germanium ditelluride (No. 14), 6 GPa | r²SCAN+D3(BJ) | lattice constant a 6.440 angstrom | b lattice parameter 7.878 angstrom | c 6.652 angstrom | crystal density 6.737 g/cc | average distance from each atom to its closest neighbor 2.587 angstrom | smallest first-neighbour distance of germanium 2.581 angstrom
Si3C2Sn (Cm) | r2SCAN | lattice constant a 6.052 angstrom | b lattice parameter 3.494 angstrom | c 8.959 angstrom | crystal density 3.979 g/cc | average distance from each atom to its closest neighbor 1.989 angstrom | Sn–neighbour distance averaged over the 3 closest atoms 2.188 angstrom
Au1 Pd1 Zn1 (No. 107), +0.75% biaxial strain parallel to (001) | r2SCAN | lattice constant a 2.967 angstrom | c 10.35 angstrom | crystal density 13.44 g/cc | average distance from each atom to its closest neighbor 2.623 angstrom | smallest first-neighbour distance of palladium 2.583 angstrom | longest Pd–X distance (X = first-shell neighbor) 2.967 angstrom
C1 Cr2 La1 Si2 (No. 123), uniaxial [001] strain of +0.5% | r2SCAN | lattice constant a 3.998 angstrom | c 5.461 angstrom | crystal density 5.919 g/cc | average distance from each atom to its closest neighbor 2.271 angstrom | smallest first-neighbour distance of silicon 2.450 angstrom | longest Si–X distance (X = first-shell neighbor) 3.162 angstrom [expt.: unstrained C1 Cr2 La1 Si2 (P4/mmm): a = 4.063, c = 5.43 Å (polycrystal, powder XRD)]
Ge6 Nb2 Ta1 (No. 21) | r2SCAN | lattice constant a 4.975 angstrom | b lattice parameter 8.622 angstrom | c 6.763 angstrom | crystal density 9.187 g/cc | average distance from each atom to its closest neighbor 2.664 angstrom
ordered Mg0.75Zn0.25S (No. 215) | r2SCAN | lattice constant a 5.595 angstrom | crystal density 2.528 g/cc | average distance from each atom to its closest neighbor 2.392 angstrom | Mg–neighbour distance averaged over the 4 closest atoms 2.444 angstrom
Ga3 Rh2 Y1 (No. 191) | r2SCAN | lattice constant a 5.346 angstrom | c 4.096 angstrom | crystal density 8.254 g/cc | average distance from each atom to its closest neighbor 2.651 angstrom
Cd1 Hg2 S5 Se1 Zn3 (No. 8), +1.2% biaxial strain parallel to (001) | HSE06 | lattice constant a 17.93 angstrom | b lattice parameter 4.059 angstrom | c 7.976 angstrom | crystal density 5.580 g/cc | average distance from each atom to its closest neighbor 2.443 angstrom | smallest first-neighbour distance of mercury 2.533 angstrom
Ga1 In1 Mg1 Te4 (No. 82) | PBEsol | lattice constant a 6.130 angstrom | c 12.17 angstrom | crystal density 5.224 g/cc | average distance from each atom to its closest neighbor 2.684 angstrom
Hg1 W8 (No. 139) | r2SCAN | lattice constant a 9.629 angstrom | c 3.179 angstrom | crystal density 18.83 g/cc | average distance from each atom to its closest neighbor 2.705 angstrom | smallest first-neighbour distance of tungsten 2.613 angstrom | longest W–X distance (X = first-shell neighbor) 3.348 angstrom
Co1 Cu2 Ni3 Sn2 (No. 69), 3 GPa | r2SCAN | lattice constant a 7.043 angstrom | b lattice parameter 7.557 angstrom | c 7.607 angstrom | crystal density 9.835 g/cc | average distance from each atom to its closest neighbor 2.583 angstrom | smallest first-neighbour distance of nickel 2.583 angstrom
Ca1 Hg1 O2 (No. 194) | r2SCAN | lattice constant a 3.585 angstrom | c 12.54 angstrom | crystal density 6.484 g/cc | average distance from each atom to its closest neighbor 2.081 angstrom
B1 Ba1 O3 (No. 1) | r2SCAN | lattice constant a 3.915 angstrom | b lattice parameter 5.409 angstrom | c 8.013 angstrom | crystal density 4.142 g/cc | average distance from each atom to its closest neighbor 1.624 angstrom | smallest first-neighbour distance of boron 1.326 angstrom
Co1 Cu2 (No. 164) | r2SCAN | lattice constant a 2.488 angstrom | c 6.302 angstrom | crystal density 9.140 g/cc | average distance from each atom to its closest neighbor 2.488 angstrom | Co–neighbour distance averaged over the 12 closest atoms 2.517 angstrom
Ag1 Cl6 Cs2 Ir1 (No. 164) | HSE06 | lattice constant a 7.331 angstrom | c 6.820 angstrom | crystal density 4.073 g/cc | average distance from each atom to its closest neighbor 2.652 angstrom
B1 K1 N2 Na2 (No. 139) | HSE06 | lattice constant a 4.215 angstrom | c 10.33 angstrom | crystal density 2.242 g/cc | average distance from each atom to its closest neighbor 1.983 angstrom [expt.: a = 4.236, c = 10.301 Å (X-ray powder diffraction)]